First-principles data

Hg3Se2Te (#5) was studied in GGA-PBEsol (remark: doubtful), where its average κ_L at room temperature equals 0.383 W/(m·K) and its isotropic average of the lattice thermal conductivity tensor at room temperature in the absence of isotopic disorder equals 0.383 W/(m·K).
Within GGA-PBEsol, ordered Na0.5Li1.5Te (#115) is found to have a cell volume per atom of 24.9 Å³/atom.
YPd2Sn intermetallic (#225) was studied in DFT-LDA (remark: without LO-TO splitting), where its highest phonon wavenumber at q = 0 (without LO–TO splitting) equals 179 1/cm.
When AgInO2 (R-3m) is measured, the highest zone-centre phonon is 614 cm⁻¹ (3-layer polytype, powder, Raman). 3R-AgInO2 was studied in MACE-MPA-0 (machine-learned potential) (remark: without LO-TO splitting), where its highest phonon wavenumber at q = 0 (without LO–TO splitting) equals 522 1/cm.
Within HSE06+D3(BJ), SiC (#65) (+6.75% shear, axes [010] and [100]) is found to have a strain energy of 3.205 meV/atom and a shear stress component of 1.140 GPa.
Mo3RhPt2 intermetallic (#123) was studied in r2SCAN meta-GGA, where its density of states N(E) averaged over approximately E_F ± 0.2 eV equals 0.656 states/eV per atom, its intraband plasma frequency ω_p (isotropic average) equals 5.926 eV, its Drude ħω_p (ab-plane component) equals 6.423 eV, its c-axis unscreened plasma energy equals 4.781 eV, its ρ × λ (directional average) equals 9.330 10⁻¹⁶ Ω m² and its product of resistivity and electron mean free path in the ab plane equals 7.828 10⁻¹⁶ Ω m².
Within HSE06 hybrid DFT, GaAlBAs3 (#44) is found to have a calculated smallest direct gap of 1.489 eV.
Cu2GaAlO4 (copper gallium aluminum oxide) (#58) was studied in PET-OMAD-S (machine-learned potential), where its Voigt–Reuss–Hill shear modulus equals 64.88 GPa, its modulus of elasticity (Hill average) equals 172.7 GPa, its ν_H equals 0.331, its speed of sound (longitudinal, polycrystalline) equals 6.695 km s⁻¹, its shear sound speed (polycrystalline) equals 3.364 km s⁻¹ and its θ_D from elastic constants equals 514.2 K.